Computed values

## In1 Li2 Ni1 (F-43m)
PET-OMat-S (machine-learned potential) results
cell volume per atom: 14.8 Å³ per atom

## Al2 Ti2 W1 (C2/m), at 15 GPa
BEEF-vdW results
electronic density of states near the Fermi level (within about 0.2 eV): 0.672 states/eV per atom

## Ca2BiSbO6 (R-3)
MACE-MPA-0 (machine-learned potential) results
cell volume per atom: 14.5 Å³ per atom

## ramsdellite TiO2 (Pnma), +2% biaxial strain in the (100) plane, other dimensions held
GW (G0W0@r²SCAN) results
calculated smallest direct gap: 4.147 eV
measured: unstrained TiO2 (anatase, I41/amd): smallest direct gap 3.5 eV

## orthorhombic SiS₂ (Ibam), under uniaxial strain of -1% in the [001] direction
rev-vdW-DF2 results
cell volume per atom: 23.9 Å³ per atom
measured: unstrained SiS2 (Ibam): volume 24.65 Å³/atom (diffraction)

## Fe3 N2 (I4/mmm), ferromagnetic (110) planes stacked antiferromagnetically
HSE results
largest local spin magnetic moment μ_spin: 3.241 μ_B

## ordered In₀.₈Ga₀.₂As₀.₆Sb₀.₄ (Imm2)
r²SCAN results
cell parameter a: 3.974 Å
cell length b: 5.839 Å
unit cell dimension c: 20.98 Å
volumetric mass density: 6.805 g/cm³
mean nearest-neighbor separation: 2.793 Å
minimum distance from As to its nearest neighbors: 2.635 Å

## C₁₆H₁₂N₈Se₂ (P-1)
rVV10 results
remark: doubtful
average electron effective mass: 6.34 m_0

## beta-Mn2V2O7 (C2/m), -2.4% biaxial strain in the (001) plane
r²SCAN+rVV10 results
largest local spin magnetic moment μ_spin: 4.060 μ_B
measured: unstrained Mn2V2O7 (alpha, triclinic, P-1): ordered moment 5.19 μB (single crystal, for Mn, 4 K, single-crystal neutron diffraction refinement)

## C18H10F2N2O4 (P-1)
rVV10 results
E_f: -0.34 eV atom⁻¹

## Li2BaSiO4 (I-42m), on the lattice of Li2BaGeO4
DD-r²SCANH results
calculated smallest direct gap: 7.984 eV

## Ga4In3P5As2 (R3m)
HSE results
calculated VBM–CBM gap: 1.01 eV

## Na4 O5 U1 (I4/m), under uniaxial strain of +2.25% in the [001] direction
r²SCAN results
min. optical phonon freq. at Γ (imag. as negative): 127.2 cm⁻¹
mean high-frequency relative permittivity: 3.305
static refractive index n(0) averaged over directions: 1.818
optical anisotropy Δn (ne − no): 0.092

## Gd4BiSbS4 (P4/mmm)
HSE results
largest local spin magnetic moment μ_spin: 6.880 μ_B

## As2 Cu1 U1 (P4/nmm)
AM05 results
electronic density of states near the Fermi level (within about 0.2 eV): 1.724 states/eV per atom
degree of spin polarisation around EF: 81.28 %
largest local spin magnetic moment μ_spin: 1.961 μ_B

## Co1 In1 Mg1 Zr1 (P4₂22)
r²SCAN results
remark: doubtful: it includes the strain energy of another functional's geometry
total energy with respect to the F-43m-ordered phase: 153.4 meV/atom

## Au8 Li3 (C2/m)
MS-PBEl results
electronic density of states near the Fermi level (within about 0.4 eV): 0.259 states/eV per atom

## Co1 Hf2 (I4/mcm)
DFT-LDA results
remark: doubtful: it includes the strain energy of another functional's geometry
E_f: -0.34 eV atom⁻¹

## Ba1 O6 Pb1 Ta2 (P4/mmm)
mBEEF results
electronic density of states near the Fermi level (within about 0.2 eV): 0.330 states/eV per atom

## Mn1 Pd4 Pt1 (C2/m), (001)-plane biaxial strain: +1%
HSE results
magnetic moment: 0.14 μB/atom

## O2 Si1 (Cc), (001)-plane biaxial strain: +1.5%
r²SCAN0 results
calculated VBM–CBM gap: 8.41 eV
measured: unstrained O2 Si1 (quartz, P3121): band gap 9.0 eV (approximate)

## ordered SnSe₀.₅Te₀.₅ (Pmn2₁), under uniaxial strain of +1.6% in the [100] direction
rev-vdW-DF2 results
harmonic average of the effective mass of holes over crystal directions: 0.232 m_0
strain energy per atom: 0.932 meV/atom
uniaxial stress σ (positive in tension): 0.629 GPa

## Bi5 In1 Sr2 (I4/mmm), initial structure: I4/mmm
rVV10 results
electronic density of states near the Fermi level (within about 0.2 eV): 0.588 states/eV per atom

## ordered GeCdS₀.₅Te₁.₅ (P4/mmm)
r²SCAN results
electronic density of states near the Fermi level (within about 0.2 eV): 0.159 states/eV per atom